Simulation summary

| Compound | Space group | System | Method | Remark | Result | expt. |
|---|---|---|---|---|---|---|
| tetragonal Co2Ga2HfIr2Mn | P-4m2 | - | PET-OMat-S (machine-learned potential) | - | G_H 63.58 GPa; Young's modulus E in the Hill approximation 171.4 GPa; C11 291.8 GPa; C12 90.37 GPa; C13 173.4 GPa; C33 240.3 GPa | - |
| rhombohedral ThNF (thorium nitride fluoride) | R-3m | - | r2SCAN | - | formation energy -3.1 eV per atom | - |
| tetragonal GeHfRu4Zn2 | P4/mmm | - | HSE06 | - | density of states within about 0.2 eV of the Fermi energy 0.653 states/eV per atom; G_H 105.1 GPa; Young's modulus E in the Hill approximation 271.4 GPa; C11 361.5 GPa; C12 126.4 GPa; C13 158.2 GPa | - |
| Y3TaSe7 | Cmcm | - | MACE-MPA-0 (machine-learned potential) | - | cell volume per atom 26 Å³/atom | - |
| Li5HCl4 | I4/mmm | +1% uniaxial strain along [110] | HSE06+BSE | - | E_B of the lowest-lying direct exciton 1.131 eV; spectral position of the lowest-energy bright exciton 4.720 eV; refractive index n at 589 nm with electron-hole interaction 1.910 | - |
| orthorhombic GaN (gallium nitride) | Fmm2 | - | HSE06 | - | calculated min. direct gap 2.775 eV | GaN (wurtzite, P63mc): band gap = 3.39 eV (298 K) |
| ZrPt4S7Se3 | P3m1 | - | MN12-SX | - | calculated electronic band gap 0.4 eV | - |
| hexagonal As2GeHf6 | P-6 | - | r2SCAN | - | density 12.51 g/cm³; mean nearest-neighbour distance 2.751 Å | - |
| monoclinic F6NO2P | C2/m | -2% biaxial strain in the (001) plane | r2SCAN+D3(BJ) | doubtful | hole conductivity effective mass (directional harmonic mean) 8.700 m_e | - |
| Hg7O3Cl2 | Pbcm | -1% biaxial strain in the (001) plane | LDA | doubtful: it relaxed to a cell whose proportions differ from the given one's by over 8% | cell volume per atom 21 Å³/atom | unstrained Hg7O3Cl2 (Pbcm): volume = 22.09 Å³/atom (diffraction) |
| rhombohedral ordered Mg0.25Hg0.75S | R3m | +4.5% biaxial strain in the (11-20) plane, other dimensions held | SevenNet-0 (machine-learned potential) | - | strain energy per atom 32.58 meV/atom; mean in-plane normal stress in the tension-positive convention 4.083 GPa | - |
| tetragonal TiGe2 (titanium digermanide) | I4/mmm | - | HSE06 | - | density of states within about 0.2 eV of the Fermi energy 0.710 states/eV per atom; mean magnitude of the group velocity on the Fermi surface 5.610 10⁵ m/s | - |
| cubic LiLuNiPb | F-43m | +0.5% biaxial strain in the (001) plane | MS-B86bl | doubtful | average electron effective mass 0.61 m_e | - |
| LuPd5Al4 | P4/mmm | - | r2SCAN | - | cell volume per atom 15 Å³/atom | - |
| monoclinic ordered WTe0.75Se1.25 | Cm | - | rev-vdW-DF2 | - | cell volume per atom 23 Å³/atom | - |
| alpha-MoB2 | P6/mmm | - | PBEsol | - | density 7.532 g/cm³; mean nearest-neighbour distance 1.961 Å; lattice parameter along the a axis 3.020 Å; unit-cell edge length c 3.281 Å; mean distance d_avg of the 12 nearest atoms from the Mo site 2.394 Å | density = 7.78 g/cm³ (hexagonal, theoretical density), a = 3.05, c = 3.11 Å (C32) |
| Cr2Mo5 | C2/m | - | PBEsol | - | incompressibility 275 GPa | - |
| orthorhombic In2LaO4 | Cmcm | - | PBEsol | - | formation energy -2.0 eV per atom | - |
| CH7Ga3O | P-1 | - | rMGGAC | - | calculated electronic band gap 3.2 eV | - |
| Ti10Zn8AlGa | I4/mmm | - | SG4 | - | cell volume per atom 15 Å³/atom | - |
| monoclinic Mg2Mo3O8 | C2/m | - | r2SCAN | - | cell volume per atom 11 Å³/atom | Mg2Mo3O8 (P63mc): volume = 10.93 Å³/atom (293 K, diffraction) |
| cubic Au2SbSn | Fd-3m | - | PET-OMAD-S (machine-learned potential) | - | cell volume per atom 23 Å³/atom | - |
| orthorhombic Cu4Zn3 | Immm | at 7.5 GPa | r2SCAN | - | distance from Zn to its farthest first-shell neighbor 2.640 Å; volume change -4.739 % | - |
| CdMg5S5Se | P3m1 | - | PBEsol | - | low-frequency dielectric constant 7 | - |
| monoclinic Ga2MgTe4 | C2 | - | HSE12 | - | median optical excitation energy 5.274 eV | - |
| NpOSe | P4/nmm | - | PBEsol | - | cell volume per atom 17 Å³/atom | volume = 17.31 Å³/atom (100 K, diffraction) |
| trigonal Al2Fe7 | P-3m1 | at 10 GPa | PBEsol | - | cell volume per atom 11 Å³/atom | - |
| Ti2Rh2In | P4/mbm | - | MACE-MPA-0 (machine-learned potential) | - | cell volume per atom 16 Å³/atom | - |
| 2H-niobium disulfide | - | +2% uniaxial strain along [11-20] | rev-vdW-DF2 | - | density of states within about 0.2 eV of the Fermi energy 0.921 states/eV per atom; strain energy per atom 3.433 meV/atom; σ_uniaxial (tensile > 0) 2.971 GPa | - |
| orthorhombic CoRh | Pnma | - | MS-B86bl | - | magnetization M 1.2 Bohr magnetons per atom | - |
| tetragonal Al3Rh2Ru | P4/mmm | - | PBEsol | - | formation energy -1.0 eV per atom | - |
| In | I4/mmm | +1% uniaxial strain along [001] | TM | - | spectral reflectance at 589 nm 91.48 %; refractive index n (λ = 589 nm) 0.921; Im(ñ) at 589 nm 6.289; refractive index n (λ = 193 nm) 0.086; Im(ñ) at 193 nm 1.803 | unstrained In (I4/mmm): refractive index = 1 (at 488 nm) |